First-principles data

According to HSEsol, the neutral Sb vacancy in AlSb (space group P3m1) (-0.75% biaxial strain in the (0001) plane, 36-atom supercell) has a maximum site-projected spin moment of 0.137 μ_B.
At the r2SCAN level, spinel ZnCr$_2$Se$_4$ shows a maximum site-projected spin moment of 3.131 μ_B. Experiment gives it an ordered moment of 3.04 μB (for Cr, 1.5 K, powder neutron diffraction).
At the PBE level, the neutral Nb vacancy in Ruddlesden–Popper Li$_2$SrNb$_2$O$_7$ (space group Cmcm) (24 atoms/cell) shows a maximum site-projected spin moment of 0.763 μ_B.
According to LAK, a 2D sheet of rhombohedral CrCl$_3$ (number of layers: 1) has a maximum site-projected spin moment of 2.945 μ_B.
At the HSE06+D3(BJ) level, the (100) CaRuO$_3$ surface (space group Pnma) (11.1 Å thick film) shows a maximum site-projected spin moment of 1.100 μ_B.
At the PBEsol level, Mg$_3$Mn$_2$O$_5$ (space group C2/m) (remark: not the ground state) shows a maximum site-projected spin moment of 4.423 μ_B.
According to PBEsol, the neutral N vacancy (site 3 of 4) in ordered Ge$_{1.5}$Si$_{1.5}$N$_4$ (space group C2) (28 atoms/cell) has a maximum site-projected spin moment of 0.192 μ_B.
At the PBE0 level, a neutral Ge vacancy in SiGe (space group R-3m) (64-atom cell) shows a maximum site-projected spin moment of 0.194 μ_B.
At the PBEsol level, a (0001) surface slab of Gd$_2$O$_3$ (t ≈ 12 Å, outermost O atoms replaced with Se) shows a maximum site-projected spin moment of 6.849 μ_B.
According to PBEsol, a neutral H interstitial in WO$_3$ (space group Pm-3m) (32 atoms/cell) (remark: doubtful) has a maximum site-projected spin moment of 0.243 μ_B.
At the PBE level, Se on the Cl site in RbCl (space group R-3m) (+1% (111) epitaxial strain, dopant fraction 1/16) (remark: doubtful) shows a maximum site-projected spin moment of 0.737 μ_B.
According to PBE, ramsdellite MnO$_2$ (space group Pnma) (remark: not the ground state) has a maximum site-projected spin moment of 2.465 μ_B. In the lab, MnO2 (rutile, P42/mnm) shows an ordered moment of 2.34 μB (for Mn, neutron scattering).